Simulation summary

DFT-PBEsol gives tetragonal Pt2VSi3 [P-4m2, No. 115] a volume of 16 Å³/atom.
hybrid DFT (HSE06) predicts that tetragonal Ag3AsS4 [I-42m, No. 121] has a volume of 23 Å³/atom. In experiments on Ag3AsS4 (Pmn21), the volume is 22.33 Å³/atom (diffraction).